Simulation summary

GGA-PBEsol run on AgAlSeTe (I212121) (remark: without LO-TO splitting) finished: top optical phonon = 338 cm-1
GGA-PBEsol run on ordered CsNaSe0.5Te0.5 (P4mm) finished: static permittivity = 9.2
M06-SX run on MgZn2O3 (I-4m2), under 15 GPa pressure finished: calculated band gap = 3.79 eV; vs lab value: MgZn2O3 (alloy, P63mc): band gap 3.99 eV (film, optical transmission)
PET-MAD-S 1.6 (machine-learned potential) run on Cd4HgS4Te (I-4m2) (remark: without LO-TO splitting) finished: top optical phonon = 270 cm-1
vdW-DF-C09 run on GaCuO2 (C2/m) finished: volume = 11.1 Å³/atom; vs lab value: GaCuO2 (R-3m): volume 11.32 Å³/atom (diffraction)
vdW-DF3-opt1 run on Pd3Cd (Pm-3m) finished: volume = 15.6 Å³/atom
SevenNet-l3i5 (machine-learned potential) run on ordered Cd0.4Hg0.6Te (R3m), -2% equibiaxial strain in (0001) finished: lowest optical phonon at the zone centre (negative if imaginary) = 16.47 cm⁻¹
GGA-PBEsol run on ordered Hf0.5Ti0.5Ir (Imma) finished: volume = 15.8 Å³/atom
GGA-PBEsol run on TaV3Ga2C2 (P3m1) finished: elastic constant C33 = 316.6 GPa, elastic constant C44 = 151.2 GPa, Poisson's ratio (Hill average) = 0.227, longitudinal speed of sound in a polycrystal = 6.584 km/s, transverse speed of sound in a polycrystal = 3.915 km/s, elastic Debye temperature = 559.9 K
PET-OMat-S (machine-learned potential) run on Ti3MnFe2 (P4/mmm) finished: volume = 13.0 Å³/atom
LDA run on Cs2PbSeSO8 (R3m) finished: volume = 16.3 Å³/atom
optB86b-vdW run on HfZnIn2 (P4/mmm) (remark: doubtful) finished: mean Fermi velocity = 6.844 10⁵ m/s
HISS run on NbRhCo4 (F-43m) finished: density of states within about 0.4 eV of the Fermi level = 0.485 states/eV per atom, spin polarisation near the Fermi level = -21.96 %, largest spin moment on one atom = 2.082 μB
r²SCAN run on SrPt2Hg3 (P6/mmm), [0001], [11-20] shear strain component = +1.12% (remark: without LO-TO splitting) finished: top optical phonon = 168 cm-1
GGA-PBEsol run on chalcopyrite CuGaTe2, +3% [110] uniaxial strain finished: volume = 27.1 Å³/atom
MACE-MPA-0 (machine-learned potential) run on Cs2Hg3Sn2S8 (P-1) finished: energy of formation = -0.54 eV/atom